Compound	Space group	Case	Method	Remark	Result	expt.
hafnium(IV) telluride (001) surface	Fd-3m	14.1 Å film	DFT (PBE)	doubtful: it includes the strain energy of another functional's geometry	E_surf 0.3 J/m2	-
InGa4As3Sb2	Cm	-	DFT-LDA	-	calculated band gap 0.0 eV	-
SrAlSi	P-6m2	substitutional Sb on the Si site (Sb_Si), 1 in 8	PW91	-	substitutional energy 0.1 eV	-
wurtzite beryllia (10-10) surface	P63mc	4.7 Å film	AM05	-	CBM depth below vacuum 1.4 eV	BeO (P63mc): electron affinity = 1.5 eV
eta-MgZn2	-	substitutional Au on the Mg site (Au_Mg), 1 in 12	PET-MAD-S 1.6 (machine-learned potential)	-	substitutional energy -0.1 eV	-
Ba6HfTiO10	I-42m	-	DFT (PBE)	-	calculated density 5.916 g/cm^3; average nearest-neighbor distance 2.269 Å; a 7.449 Å; lattice parameter c 12.24 Å; average distance between Ti and its 4 nearest neighbours 1.835 Å; average distance between Hf and its 4 nearest neighbours 1.942 Å	-
TaWS2Se2	P3m1	substitutional I on the Se site (I_Se) (next to 3 W), 1 in 8	rVV10	-	substitutional energy 1.0 eV	-
WMoC2	Pmm2	-	DFT (PBEsol)	-	a 2.820 Å; unit-cell parameter b 2.897 Å; lattice parameter c 5.017 Å	-
barium hafnium sulfide	Pnma	-	DFT (r2SCAN)	-	volume per atom 25 Å^3/atom	-
GaAl2PAs2 (11-20) surface	P3m1	5.9 Å film	HSE06@PBE	-	calculated minimum direct band gap 1.104 eV	-
CdZn2O3 (010) surface	Imm2	5.0 Å film	SevenNet-l3i5+D3(BJ) (machine-learned potential)	-	E_surf 1.1 J/m2	-
MgHgSe2	R3m	(11-20) surface, 4.3 Å film	DFT (r2SCAN)	-	E_vac − E_VBM 6.1 eV	-
Al4As3Sb	Pm	-	PBE+D3	-	calculated band gap 0.9 eV	-
Ca2Ti2MnO8	C2/m	-	hybrid DFT (HSE06)	-	highest spin magnetic moment among all atomic sites 2.615 Bohr magnetons	-
gray antimony (Sb)	-	(10-11) surface, 7.2 Å film	PBE+D3(BJ)	doubtful	work function φ 4.5 eV	Sb (R-3m): work function = 4.7 eV
orthorhombic bismuth triselenide	Pnma	-	DFT (PBE)	-	a 12.56 Å; unit-cell parameter b 4.157 Å; lattice parameter c 11.60 Å; calculated density 7.181 g/cm^3; average nearest-neighbor distance 2.795 Å; smallest interatomic separation 2.739 Å	a = 11.83, b = 4.09, c = 11.62 Å (diffraction, on the paper's own axes); Bi2Se3 (rhombohedral, R-3m): density = 7.66 g/cm³ (293 K)
YSc2N3	P-3m1	neutral vacancy on the Y sublattice (V_Y), 36-atom cell	DFT (PBEsol)	doubtful	electronic DOS in a window of about ±0.4 eV centered on the Fermi energy 0.298 states/eV per atom	-
Cd5Se2Te3	Cm	neutral antisite Cd on the Te sublattice (Cd_Te) (site 3 of 3), 30-atom cell, from the pure elements	DFT (r2SCAN)	doubtful: it includes the strain energy of another functional's geometry	energy of formation 3.0 eV	-
IrCu2Al3	Cmmm	-	PET-MAD-S 1.6 (machine-learned potential)	without LO-TO splitting	top zone-centre optical mode 340 cm^-1	-
Cd2SeTe (11-20) surface	P3m1	4.4 Å film	DFT-LDA	-	E_surf 0.3 J/m2	-
Ga2Al3AsSb4	Cm	neutral vacancy on the Sb sublattice (V_Sb) (site 2 of 4), 30-atom cell, from the pure elements	DFT (PBEsol)	doubtful	energy of formation 2.7 eV	-
In3PSb2	P3m1	-	DFT-LDA	-	formation energy from the elements -0.1 eV per atom	-
ScAlAs2	R-3m	(11-20) surface, 5.7 Å film	optB86b-vdW	-	electronic DOS in a window of about ±0.2 eV centered on the Fermi energy 0.499 states/eV per atom	-
wurtzite MgTe	P63mc	-	DFT (PBEsol)	-	volume per atom 33 Å^3/atom	volume = 33.00 Å³/atom (diffraction)